Calculated properties

rhombohedral CsCuTlBi [R3m] by MACE-MPA-0 (machine-learned potential) => volume 35.9 Å3/atom
y-yttrium pyrosilicate, +1% biaxial strain in (010), no Poisson relaxation by hybrid DFT (HSE06) => calculated lowest direct bandgap 7.096 eV
cubic Ru7Co [Fm-3m] by hybrid DFT (HSE06) => electronic density of states near the Fermi level (within about 0.2 eV) 0.785 states/eV per atom
Rb2CoF6 [Fm-3m] by SCAN => magnetic moment per atom 0.56 μ_B/atom
La4AlGa3O12 [P-1] by r²SCAN+rVV10 => volume 11.5 Å3/atom
orthorhombic Fe3PtNi2 [Cmmm] by AM05 => electronic density of states near the Fermi level (within about 0.2 eV) 0.621 states/eV per atom, spin polarization ratio near the Fermi energy -40.81 %, maximum local spin moment 2.682 μB
trigonal TiNb3CN3 [P3m1], (0001) plane strained biaxially by +1.6% by OFR2 => volume 10.8 Å3/atom
Y4CuAuZn2 [Pmm2], on the lattice of Y4CdAuZn2 by vdW-DF-C09 => electronic density of states near the Fermi level (within about 0.2 eV) 0.732 states/eV per atom
trigonal InAlNSb [P3m1] by WC => electronic density of states near the Fermi level (within about 0.2 eV) 0.278 states/eV per atom
Ag2PdAuSn2 [P4/nmm], on the lattice of Cu2PdAuSn2 by DFT (r2SCAN) => electronic density of states near the Fermi level (within about 0.4 eV) 0.294 states/eV per atom
trigonal SrAg2SeTe [P3m1], (10-10) plane strained biaxially by -3% by DFT (r2SCAN) => calculated lowest direct bandgap 0.775 eV
ZnPbTi4N2 [P-6m2], +0.8% biaxial strain in the (0001) plane by hybrid DFT (HSE06) => calculated E_gap 0.00 eV
chalcopyrite ZnGeAs2 [I-42d], +1.6% uniaxial strain along [100] by TM => calculated E_gap 0.38 eV; vs measured: unstrained ZnGeAs2 (chalcopyrite, I-42d): band gap 1.15 eV (300 K)
Zr4Ir4Si3Ge [Pm] by DFT (r2SCAN) => E_form -1.15 eV atom⁻¹
orthorhombic Pb3SnS2Se2 [Pmm2], +0.5% [100] uniaxial strain by PET-OMAD-S (machine-learned potential) => volume 26.6 Å3/atom
tetragonal MnFeIr2Co2In2 [P-4m2] by DFT (PBEsol) => electronic density of states near the Fermi level (within about 0.2 eV) 0.339 states/eV per atom, spin polarization ratio near the Fermi energy 37.72 %, maximum local spin moment 3.308 μB
Kr [Im-3m] by vdW-DF3-opt1 => calculated E_gap 7.04 eV; vs measured: Kr (Fm-3m): band gap 11.59 eV
hexagonal VZnGa [P63/mmc], under 6 GPa pressure by hybrid DFT (HSE06) => electronic density of states near the Fermi level (within about 0.2 eV) 0.402 states/eV per atom, spin polarization ratio near the Fermi energy -34.24 %, maximum local spin moment 2.172 μB
monoclinic Ca2Zr3O8 [C2/m] by SevenNet-l3i5 (machine-learned potential) => E_form -3.24 eV atom⁻¹
PtAgRu6 [P2/m] by MACE-MPA-0 (machine-learned potential) => bulk modulus K 249 GPa
MgAg2SiTe3S [P1] by TASK => hole effective mass mh* harmonically averaged over directions 0.404 m_e
cubic lead hafnate by r²SCAN+rVV10 => CBM effective mass 0.28 m_e
Hf2V [C2/m] by HSE12s => calculated E_gap 0.00 eV
tetragonal NaGaGeO4 [I-4] by DFT (PBEsol) => CBM effective mass 0.41 m_e